First-principles data

Hf2Zr3Rh3 [Immm], (010) surface, 11.7 Å film | HSE06 | calculated band gap: 0.00 eV
In3Al2Sb5 [I-4m2], (100) surface, 6.8 Å film | HSE12s | calculated smallest direct gap: 1.000 eV
Pt6NiZn2 intermetallic [Fmmm, #69], (010) face, 11.2-Å-thick slab | HSE06 | calculated band gap: 0.00 eV
magnesium cadmium zinc oxide (Mg3Cd2Zn3O8) [P3m1, #156], neutral vacant Mg site (Vac(Mg)) (site 1 of 3), 48-atom cell, chemical potentials of the pure elements | PBEsol | formation energy: 8.09 eV
cobalt nickel silicide (CoNiSi) [Pnma, #62], (001) face, 3.5-Å-thick slab | HISS (remark: doubtful: it includes the strain energy of another functional's geometry) | surface energy: 1.08 J/m²
M'-YTaO4 [P2/c, #13] | DD-r²SCANH | calculated widest gap near the Fermi level: 6.670 eV | calculated gap between filled and empty levels: 6.670 eV; vs measured: optical gap = 5.1 eV (at an unstated temperature, from absorption and luminescence, on a powder)
Fr2TeS2 [Cmc21], (110) surface, 19.2 Å film | r²SCAN+rVV10 | calculated smallest direct gap: 1.696 eV
YWN3 [Cmcm], (001) surface, 6.0 Å film | HSE06 | mean distance to the nearest neighbour: 1.900 Å | distance between the film's outermost nuclei: 5.386 Å | shortest distance between two atoms: 1.738 Å